DFT results

We ran r2SCAN on Mg2AsP7 (space group P1) (-1% biaxial strain in the (001) plane) and found that its min. optical phonon freq. at Γ (imag. as negative) is 121.1 cm⁻¹.
When ordered Mg0.75Hg0.25O (space group Pmmm) is calculated with SevenNet-0 (machine-learned potential), the atomic volume is 11.2 Å³/atom.
We ran PET-OMat-S (machine-learned potential) on Te (space group P3121) (+1% uniaxial deformation along [0001]) (remark: without LO-TO splitting) and found that its ω_max(Γ) is 134 cm⁻¹. In the lab, unstrained Te (trigonal, P3121) shows a highest zone-centre phonon of 140 cm⁻¹ (300 K, Raman scattering).
We ran PBEsol on vacancy-ordered double perovskite Br6Cs2Sn (remark: without LO-TO splitting) and found that its ω_max(Γ) is 206 cm⁻¹. As measured, Br6Cs2Sn (Fm-3m) has a highest zone-centre phonon of 222 cm⁻¹ (298 K, nu3 (t1u) mode).
We ran r2SCAN on HfNb2 (space group Cmcm) and found that its volumetric mass density is 10.42 g/cm³, its average nearest-neighbor distance ⟨dNN⟩ is 2.740 Å, its lattice parameter along the a axis is 3.398 Å, its cell parameter along the b axis is 13.75 Å, its lattice parameter c is 4.973 Å and its average distance from the Hf site to its 14 nearest neighbors is 3.149 Å.
We ran PET-OMAD-S+D3(BJ) (machine-learned potential) on YLu2F3Br6 (space group C2/m) (-1% uniaxial strain along [001]) and found that its atomic volume is 25.9 Å³/atom.
When CuHg2ScSe4 (space group I-4) is calculated with TASK (remark: doubtful), the orientationally averaged effective hole mass (harmonic average) is 1.421 m_e.
When CaI6RbSb (space group P312) is calculated with r2SCAN, the me* is 1.15 m_e.
When AcHNaP (space group P4/nmm) is calculated with mBEEF, the calculated band-gap energy is 1.59 eV.
When ordered Si0.5Ge0.5 (space group P21) (-3% uniaxial deformation along [100]) is calculated with r2SCAN, the min. optical phonon freq. at Γ (imag. as negative) is 73.96 cm⁻¹, the average high-frequency dielectric constant is 21.36 and the orientationally averaged refractive index in the long-wavelength limit is 4.622.
We ran PET-MAD-S 1.6 (machine-learned potential) on BaGe3Si (space group I4mm) (remark: doubtful: it relaxed to a cell whose proportions differ from the given one's by over 8%) and found that its E_f is -0.19 eV per atom.
We ran TASK on AlCdPSe (space group R3m) and found that its me* is 0.20 m_e.
When CsI6Rb2Y (space group R3) is calculated with LDA, the calculated smallest direct gap is 3.481 eV.
We ran MACE-MPA-0 (machine-learned potential) on SrMgO2 (space group P4/mmm) and found that its polycrystalline shear modulus in the Voigt-Reuss-Hill approximation is 70.18 GPa, its isotropic Young's modulus in the Voigt–Reuss–Hill (VRH) scheme is 171.2 GPa, its c11 is 188.8 GPa, its c12 is 54.52 GPa, its c13 is 55.48 GPa and its c33 is 209.6 GPa.
When HgRuZr2 (space group P4/mmm) is calculated with PET-MAD-S 1.6 (machine-learned potential), the bulk modulus B is 118 GPa.
When HfReTi2 (space group Immm) is calculated with LAK, the density of electronic states g(E) within roughly 0.2 eV on either side of the Fermi level is 0.744 states/eV per atom and the ⟨vF⟩ is 2.964 10⁵ m/s.
We ran HSEsol on Li2CuPS4 (space group I-4) and found that its me* is 0.62 m_e.
We ran r2SCAN+rVV10 on CoGe2Si2Zr (space group R3m) and found that its E_f is -0.34 eV per atom.
We ran HSE06 on BaGa2In2 (space group I4/mmm) (at 4 gigapascals) and found that its atomic volume is 24.2 Å³/atom.
When hcp V is calculated with PET-OMAD-S (machine-learned potential), the atomic volume is 13.3 Å³/atom. In the lab, V (Im-3m) shows a volume of 13.88 Å³/atom (diffraction).
When AsB4N2P (space group P3m1) (at 6 gigapascals) is calculated with rSCAN, the atomic volume is 9.0 Å³/atom.
We ran r2SCAN on CsCdTlCl6 (space group P312) (+1.5% biaxial strain in the (0001) plane) and found that its atomic volume is 35.3 Å³/atom.
When Ag2CaGeS4 (space group I222) (+0.75% uniaxial deformation along [100]) is calculated with PBEsol (remark: doubtful: the gap is so narrow that the bands may be crossed or inverted), the calculated band-gap energy is 0.06 eV.
We ran HSE06 on Ni3Si2Zr (space group P6/mmm) (remark: doubtful) and found that its bulk modulus B is 192 GPa.
When Si7C (space group P-4m2) (at 10 GPa) is calculated with r2SCAN, the density of electronic states g(E) within roughly 0.2 eV on either side of the Fermi level is 0.038 states/eV per atom.
When Ni2YZr2 (space group I4/mmm) is calculated with PBEsol, the bulk modulus B is 108 GPa.
When MgN2Zr (space group R-3m) is calculated with r2SCAN, the bulk modulus B is 191 GPa.
When Br2CsFSn (space group P21/m) (at 6 gigapascals) is calculated with r2SCAN (remark: without LO-TO splitting), the ω_max(Γ) is 456 cm⁻¹.
We ran PBEsol on LuZrPSe (space group R3m) (on the lattice of ScZrPSe) and found that its in-plane ρ0 × λ (⊥ c) is 34.61 10⁻¹⁶ Ω m² and its ρλ along the c-axis is 69.69 10⁻¹⁶ Ω m².
When Pt3S4Se2SnTe2 (space group Cm) is calculated with LDA (remark: doubtful: it includes the strain energy of another functional's geometry), the ΔE_mix vs. Pm Pt2S2SeTe and Pm Sn2S2SeTe is -3.357 meV per atom.
When B2NP (space group P-4m2) is calculated with PBEsol, the E_f is -0.46 eV per atom.
We ran LAK on AgGa2Pt2 (space group P-3m1) and found that its density of electronic states g(E) within roughly 0.2 eV on either side of the Fermi level is 0.320 states/eV per atom.